{"compound": "CsBaP", "space_group": "F-43m", "method": "PBEsol", "cell volume per atom [A^3/atom]": 39.9}
{"compound": "Ta4SnC2Se", "space_group": "P-6m2", "method": "PBEsol", "cell volume per atom [A^3/atom]": 14.9}
{"compound": "boron nitride", "space_group": "F-43m", "system": "(111) plane strained biaxially by -1%", "method": "PET-OMat-S (machine-learned potential)", "cell volume per atom [A^3/atom]": 5.8, "experiment": "unstrained BN (F-43m): volume 5.91 Å³/atom (diffraction)"}
{"compound": "Ca3Ga2O6", "space_group": "I4/mmm", "system": "under uniaxial strain of -2% in the [100] direction", "method": "PBEsol", "cell volume per atom [A^3/atom]": 12.2}
{"compound": "tin sesquiselenide", "space_group": "R-3", "method": "PET-MAD-S 1.6 (machine-learned potential)", "cell volume per atom [A^3/atom]": 29.3}
{"compound": "Ta7Fe", "space_group": "Im-3m", "method": "EAM (force field)", "cell volume per atom [A^3/atom]": 17.0}
{"compound": "Ni9ZnSb2", "space_group": "P4/mmm", "method": "LDA", "cell volume per atom [A^3/atom]": 11.6}
{"compound": "MgNbOsAl", "space_group": "F-43m", "method": "PBEsol", "cell volume per atom [A^3/atom]": 15.3}